DFT results

Calculations on TiW3 (space group Fm-3m) with DFT (r2SCAN) yield a mean atomic volume of 16 Å^3/atom.

With DFT (r2SCAN), we obtain for defect chalcopyrite zinc gallium telluride a mean atomic volume of 31 Å^3/atom.

With hybrid DFT (HSE06), we obtain for ZnAl2GeN4 (space group I-42m) a mean atomic volume of 11 Å^3/atom.

With r²SCAN+rVV10, we obtain for Y3GaO (space group Pnma) a mean atomic volume of 21 Å^3/atom.

Calculations on monoclinic EuRbAsSe₃ (space group #14) with r²SCAN+rVV10 yield a mean atomic volume of 29 Å^3/atom.

Calculations on orthorhombic RhTiGe (space group #62) with DFT (r2SCAN) yield a mean atomic volume of 15 Å^3/atom.

In the lab, LiGaSe2 (Pna21) shows a volume of 22.98 Å³/atom (diffraction). With DFT (r2SCAN), we obtain for orthorhombic lithium selenogallate a mean atomic volume of 23 Å^3/atom.

Calculations on orthorhombic Zr₃Sc₂Ge₄ (space group #62) with DFT (r2SCAN) yield a mean atomic volume of 20 Å^3/atom.

With hybrid DFT (HSE06), we obtain for HgGeS (space group P21/m) a mean atomic volume of 27 Å^3/atom.

With DFT (r2SCAN), we obtain for orthorhombic Ga₂Pd₅Si (space group #55) a mean atomic volume of 14 Å^3/atom.

Calculations on orthorhombic Mn₁₆O₃TeF₂₄ (space group #23) with r²SCAN+U yield a mean atomic volume of 13 Å^3/atom.

With rev-vdW-DF2, we obtain for monoclinic GaSb₇P₈O₃₂ (space group #8) a mean atomic volume of 14 Å^3/atom.